As measured, Ni2V (Immm) has a volume of 11.57 Å³/atom (diffraction).
Q: What does PET-OMAD-S (machine-learned potential) give for MoPt2-type Ni2V?
A: The average volume per atom is 11.0 Å3/atom.

Measurements on unstrained LaH2 (Fm-3m) find a volume of 15.09 Å³/atom (diffraction).
Task: estimate the PBE result for fluorite-type LaH2 (Fm-3m) (-0.5% biaxial strain in the (001) plane).
Answer: average volume per atom 15.1 Å3/atom

Q: What does SevenNet-0 (machine-learned potential) give for Ru2GeSi (Fm-3m)?
A: The average volume per atom is 13.5 Å3/atom.

In the lab, GeO2 (P42/mnm) at ambient pressure shows a volume of 9.26 Å³/atom (diffraction).
Q: What does PBEsol give for rutile GeO2 (P42/mnm) (at 8 GPa)?
A: The average volume per atom is 9.1 Å3/atom.